Calculated properties

| compound | symmetry | case | functional | result | experiment |
|---|---|---|---|---|---|
| MgScS2I | I-4m2 | - | PBEsol | lowest optical phonon frequency at Γ (imaginary shown as negative) 49.33 cm-1; mean electronic dielectric constant ε∞ 5.589; mean long-wavelength refractive index 2.364; birefringence (ne − no) -0.115 | - |
| Ti3Ir3GeSi2 | P-62m | - | MACE-MPA-0 (machine-learned potential) | average volume per atom 14.9 Å³/atom | - |
| Cu2InGaSe4 | I-4 | (001) plane strained biaxially by +1% | PBE | average volume per atom 24.3 Å³/atom | - |
| cubic CsGeI3 | Pm-3m | - | PBEsol | average volume per atom 39.7 Å³/atom | CsGeI3 (R3m): volume = 42.79 Å³/atom (293 K, diffraction) |
| PdNi2 | Immm | - | PBEsol | electronic density of states near the Fermi level (within about 0.2 eV) 1.706 states/eV per atom; average vF 2.334 10⁵ m/s; DOS spin polarization near EF -81.71 %; largest single-site spin moment (m_max) 0.776 μB | - |
| Pt2Si3 | P6_3/mmc | (0001) biaxial strain, ε∥ = +1.6%, ε⊥ = 0 | PBE | mean nearest-neighbor separation 2.500 angstrom; d_min(Si–first shell) 2.454 angstrom; longest Si bond length in the first coordination shell 2.688 angstrom | - |
| β′-MgAg | - | pressure: 2 GPa | PET-OMAD-S (machine-learned potential) | average volume per atom 17.2 Å³/atom | MgAg (Pm-3m) at ambient pressure: volume = 18.00 Å³/atom (diffraction) |
| ordered Zr0.25Ti0.75O2 | Cmmm | +1.5% shear deformation between [100] and [010] | SevenNet-l3i5 (machine-learned potential) | E_strained − E_unstrained 0.313 meV/atom; stress in shear 0.593 GPa | - |